Calculated properties

With BEEF-vdW, we obtain for orthorhombic Cd₂Zn₂S₃Se (space group Cmm2, #35) (uniaxial [010] strain of +3.6%) an energy relative to the unstrained structure of 5.223 meV/atom and a σ_uniaxial (tensile > 0) of 2.008 GPa. With r2SCAN, we obtain for moncheite (PtTe₂) (uniaxial [112̄0] strain of +1%) a lattice parameter along the a axis of 4.048 Å, a length of lattice vector c of 5.479 Å, a ρ_calc of 9.557 g/cc, a mean nearest-neighbour (NN) spacing of 2.704 Å, a d_min(Pt–first shell) of 2.704 Å and a longest Pt bond length in the first coordination shell of 2.714 Å. As measured, unstrained PtTe2 (CdI2 type, P-3m1) has a = 4.018, c = 5.212 Å and a density of 9.8 g/cm³ (single crystal, slightly Pt-deficient, trace S, hydrostatic weighing). With DSH, we obtain for rhombohedral BaSnO₃ (space group R3̄c, #167) (same cell size and shape as PbSnO₃) a theoretical Eg (direct) of 4.498 eV. In the lab, unstrained BaSnO3 (cubic perovskite, Pm-3m) shows a smallest direct gap of 3.1 eV (single crystal, optical transmission). With PBEsol, we obtain for rhombohedral Ca₃GeN₃ (space group R3̄, #148) a theoretical E_gap of 0.60 eV. Calculations on trigonal NbMoSi₂C₄ (space group P3m1, #156) (at a pressure of 4 GPa) with r2SCAN yield a DOS near EF (about ±0.2 eV) of 0.436 states/eV per atom. With rMS-RPBEl, we obtain for tetragonal Y₂BiO₂ (space group I4/mmm, #139) (+2.4% biaxial strain parallel to (100)) (remark: doubtful) an energy relative to the unstrained structure of 6.370 meV/atom. With r2SCAN, we obtain for rhombohedral Zn₅SSe₄ (space group R3m, #160) a cell volume per atom of 22.1 Å3/atom. Calculations on tetragonal PbSiGe₆ (space group I4̄, #82) (+2% biaxial strain parallel to (001)) with PBEsol yield a theoretical E_gap of 0.00 eV.